Calculated properties

[LDA (VWN)] ZrHfCN (space group #123): calculated VBM–CBM gap = 0.00 eV
[HSE06@PBE] Cd2Zn2Se3Te (space group Cm), -4.5% biaxial strain in the (001) plane: calculated VBM–CBM gap = 0.88 eV
[PET-OMAD-S (machine-learned potential)] La2Sc2SnSi (space group #107): atomic volume = 26.2 Å³/atom
[rigid-ion Morse (force field)] MgGeO3 (space group #155), (11-20)-plane biaxial strain: +0.8%: atomic volume = 9.9 Å³/atom; vs experiment: unstrained MgGeO3 (C2/c): volume = 10.88 Å³/atom (293 K, diffraction)
[SevenNet-0 (machine-learned potential)] Sn5ZnO6 (space group #164): formation enthalpy = -0.88 eV atom⁻¹
[GGA-PBEsol] Pb3HgSeTe3 (space group #160): crystallographic density Dx = 6.612 g/cm3, mean nearest-neighbor separation = 2.925 angstrom, lattice constant a = 4.536 angstrom, unit cell dimension c = 54.29 angstrom, average Pb-site bond length (4 nearest neighbors) = 3.085 angstrom
[GGA-PBE] InBN2 (space group #115), +1% [110] uniaxial strain (remark: without LO-TO splitting): highest-frequency Γ mode without LO–TO splitting = 861 cm-1
[revPBE] GeCrTe3, sheet: net magnetization = 0.60 Bohr magnetons per atom
[PBE0@PBE] Li2TaNbO6 (space group R-3), +3% biaxial strain in the (0001) plane: calculated VBM–CBM gap = 5.37 eV
[r²SCAN] HfZr3O8 (space group C222): atomic volume = 14.3 Å³/atom
[GGA-PBEsol] ScMnCo (space group #74) (remark: not the ground state): lattice constant a = 4.552 angstrom, b lattice parameter = 4.991 angstrom, unit cell dimension c = 6.967 angstrom, crystallographic density Dx = 6.665 g/cm3, mean nearest-neighbor separation = 2.477 angstrom, smallest first-neighbour distance of manganese = 2.276 angstrom
[PBE+D3(BJ)] NbCl5 (space group #14) (remark: doubtful): lattice constant a = 6.666 angstrom, b lattice parameter = 12.00 angstrom, unit cell dimension c = 10.06 angstrom